- Sr2AgGa3Al4 (#115), Li on the Ag site, 1 in 4: r2SCAN+SOC ΔE_sub 0.16 eV
- Mg3Zn8Sn (#156): vdW-DF2 D(E) averaged from about 0.4 eV below to about 0.4 eV above EF 0.307 states/eV per atom
- YScN2 (110) surface (#141), 9.9 Å film: r²SCAN ionization potential (IP) 3.22 eV
- Y4CSn2 (100) surface (#139), 11.8 Å film: r²SCAN γ_surf 1.22 J m⁻²
- rhombohedral Ba2BiTaO6, Y on the Ba site, 1 in 6: DFT-LDA theoretical maximum bandgap in the neighbourhood of the Fermi energy 2.228 eV, theoretical energy gap between occupied and unoccupied states 0.000 eV; vs experimental value: Ba2BiTaO6 (R-3): band gap 3.2 eV (film, 40 nm, optical absorption)
- MgTl2SiTe4 (I-42m): TM electron band mass 0.40 m0
- palmierite-type barium orthovanadate, Ca on the Ba site (6-fold site), 8.33% Ca: HSE theoretical maximum bandgap in the neighbourhood of the Fermi energy 5.421 eV, theoretical energy gap between occupied and unoccupied states 5.421 eV; vs experimental value: undoped Ba3V2O8 (R-3m): band gap 3.8 eV (powder, diffuse reflectance)
- Sr2SnO2S2 (#12): HSE volume per atom 19.9 Å3/atom
- LaScZn2 (#123), Ca on the La site, 1 in 8: HSE (remark: doubtful: it includes the strain energy of another functional's geometry) ΔE_sub 0.20 eV
- ZrTaNbMoS8 (#25): HSE06+D3(BJ) formation enthalpy -1.27 eV per atom
- In3P2As (#6), neutral In self-interstitial, 24-atom cell, from the pure elements: HSE (remark: doubtful: it includes the strain energy of another functional's geometry) defect formation enthalpy ΔHf 4.00 eV
- Ti2Rh (001) surface (#139), 19.4 Å film: r2SCAN-L D(E) averaged from about 0.2 eV below to about 0.2 eV above EF 1.044 states/eV per atom
- ZnSb2Te (#160), neutral interstitial H atom, 28-atom cell, from the pure elements: r2SCAN+D4 (remark: doubtful: it includes the strain energy of another functional's geometry) defect formation enthalpy ΔHf 1.30 eV
- MgH4O2Br2 (#12), neutral interstitial Ar atom, 27-atom cell: HSE theoretical maximum bandgap in the neighbourhood of the Fermi energy 5.940 eV, theoretical energy gap between occupied and unoccupied states 5.940 eV
- SnGe (#4): MS-B86bl theoretical energy gap between occupied and unoccupied states 0.000 eV
- Nb2TiSiC4 (#156): WC D(E) averaged from about 0.4 eV below to about 0.4 eV above EF 0.461 states/eV per atom